Simulation summary

Q: What does r²SCAN+rVV10 give for LiPu2Br6 [P-31m]?
A: The calculated VBM–CBM gap is 0.00 eV.

Task: estimate the r2SCAN meta-GGA result for cubic Ni2ZnGe [Fm-3m].
Answer: calculated VBM–CBM gap 0.00 eV

Q: What does HSE06 hybrid DFT give for monoclinic Yb4AmO(BO3)3 [Cm]?
A: The calculated VBM–CBM gap is 0.00 eV.

Q: What does r2SCAN meta-GGA give for triclinic CaBi6O4(AsO4)4 [P-1]?
A: The calculated VBM–CBM gap is 3.96 eV.

Q: What does HSE06 hybrid DFT give for K3IrH6 [Fm-3m]?
A: The calculated VBM–CBM gap is 4.63 eV.

Q: What does HSE06 hybrid DFT give for Ca2TmPaO6 [R3] (remark: 4f levels left out)?
A: The calculated VBM–CBM gap is 5.41 eV.

Task: estimate the HSE06 hybrid DFT result for monoclinic C16H13NO2S [Cc].
Answer: calculated VBM–CBM gap 3.12 eV

Q: What does HSE06 hybrid DFT give for trigonal ordered Cd0.5Zn0.5Se0.5S0.5 [P3m1]?
A: The calculated VBM–CBM gap is 2.24 eV.
Measurements on Cd0.5Zn0.5Se0.5S0.5 (wurtzite, P63mc) find a band gap of 2.45 eV (film, 300 K, optical transmission).

Task: estimate the HSE06 hybrid DFT result for cubic Sr4Ta3VO12 [Im-3m].
Answer: calculated VBM–CBM gap 0.00 eV

Task: estimate the r²SCAN+rVV10 result for Rb3Y2ZrS6 [C2/m].
Answer: calculated VBM–CBM gap 0.00 eV

Task: estimate the HSE06 hybrid DFT result for triclinic C11H17N3O4S [P-1].
Answer: calculated VBM–CBM gap 3.41 eV

Task: estimate the HSE06 hybrid DFT result for tetragonal CaAg2PuS4 [I-4m2].
Answer: calculated VBM–CBM gap 0.00 eV

Q: What does HSE06 hybrid DFT give for C14H12F2MgO6 [P21/c]?
A: The calculated VBM–CBM gap is 4.85 eV.

Task: estimate the HSE06 hybrid DFT result for monoclinic SiC3H9Cl [P21/m].
Answer: calculated VBM–CBM gap 7.31 eV

Q: What does HSE06 hybrid DFT give for monoclinic SrCuVSe3 [P21/m]?
A: The calculated VBM–CBM gap is 0.93 eV.

Task: estimate the HSE06 hybrid DFT result for triclinic Li3Al(BO3)2 [P-1].
Answer: calculated VBM–CBM gap 6.89 eV

Task: estimate the r2SCAN meta-GGA result for monoclinic Ba2AgIn2 [C2/m].
Answer: calculated VBM–CBM gap 0.00 eV

Q: What does HSE06 hybrid DFT give for monoclinic RbCrH2F6 [C2/c]?
A: The calculated VBM–CBM gap is 5.38 eV.

Task: estimate the HSE06 hybrid DFT result for triclinic C16H28N2NiO10S4 [P-1].
Answer: calculated VBM–CBM gap 2.32 eV

Q: What does HSE06 hybrid DFT give for monoclinic Sr2HfNbO6 [C2/m]?
A: The calculated VBM–CBM gap is 0.51 eV.

Task: estimate the HSE06 hybrid DFT result for monoclinic PdPtTe [C2/m].
Answer: calculated VBM–CBM gap 0.00 eV

Task: estimate the HSE06 hybrid DFT result for monoclinic K2MnV4O12 [P21/c].
Answer: calculated VBM–CBM gap 2.56 eV

Task: estimate the r²SCAN+U result for monoclinic BaCaFeF7 [P21/c].
Answer: calculated VBM–CBM gap 3.90 eV

Q: What does HSE06 hybrid DFT give for orthorhombic Ca3GeBr2 [Immm]?
A: The calculated VBM–CBM gap is 0.61 eV.

Task: estimate the HSE06 hybrid DFT result for tetragonal ordered Cs0.5Rb0.5InBr4 [I-4].
Answer: calculated VBM–CBM gap 4.11 eV

Q: What does HSE06 hybrid DFT give for triclinic BaV(PO4)2 [P-1]?
A: The calculated VBM–CBM gap is 2.65 eV.

Task: estimate the r2SCAN meta-GGA result for orthorhombic BaZn4Ga2 [Cmmm].
Answer: calculated VBM–CBM gap 0.00 eV

Task: estimate the r2SCAN meta-GGA result for rhombohedral ScCuAu4Zn2 [R-3m].
Answer: calculated VBM–CBM gap 0.00 eV

Task: estimate the r²SCAN+rVV10 result for cubic Cs2AgYbBr6 [Fm-3m].
Answer: calculated VBM–CBM gap 0.00 eV

Task: estimate the HSE06 hybrid DFT result for orthorhombic CaRu2O6 [Pnma].
Answer: calculated VBM–CBM gap 1.43 eV

Q: What does HSE06 hybrid DFT give for monoclinic KZnBr3·2H2O [P21/c]?
A: The calculated VBM–CBM gap is 5.14 eV.

Task: estimate the r2SCAN meta-GGA result for monoclinic RhIr2Te6 [C2/m].
Answer: calculated VBM–CBM gap 0.00 eV